First-principles data

When IrCoSi2 (#26) is calculated with DFT-PBE, the mean atomic volume is 12.9 Å3/atom. When Si3C (#160) (uniaxial [1-100] strain of -4.5%) is calculated with MACE-MPA-0 (machine-learned potential), the mean atomic volume is 14.3 Å3/atom. When Hf2InC MAX phase is calculated with PET-OMAD-S (machine-learned potential), the mean atomic volume is 17.2 Å3/atom. We ran GFN1-xTB (tight binding) on ordered Ge0.25Si0.75 (#8) (uniaxial [100] strain of -1.5%) and found that its mean atomic volume is 22.4 Å3/atom. We ran DFT-PBEsol on Pb2HfTiO6 (P4/mmm) and found that its mean atomic volume is 13.1 Å3/atom. We ran DFT (LDA) on Mg2PBr (#160) and found that its mean atomic volume is 25.9 Å3/atom. When AgAl (Pmmn) (+1.2% biaxial strain in the (010) plane) is calculated with EAM (force field) (remark: doubtful: it relaxed to a cell whose proportions differ from the given one's by over 8%), the mean atomic volume is 16.8 Å3/atom. Experimentally, unstrained AgAl (R-3m) has a volume of 17.18 Å³/atom (diffraction). When PtPdSi (Amm2) (-0.8% biaxial strain in the (001) plane) is calculated with PET-MAD-S 1.6 (machine-learned potential), the mean atomic volume is 14.3 Å3/atom.